Calculated properties

Crystal & Space group & Case & Theory & Volume [Å³/atom] & experiment \\
\hline
Y₅NiSe₄ & I4/m & +0.8% (001) biaxial strain & r²SCAN & 24.2 & - \\
C₄H₁₆Cl₆N₂Pt & Immm & - & r²SCAN+D3(BJ) & 13.3 & - \\
CdHgZn2Te4 & Pm & - & HSE & 32.0 & - \\
EuMg₅ & P6/mmm & - & HSE & 27.7 & EuMg5 (P63/mmc): volume = 28.07 Å³/atom (diffraction) \\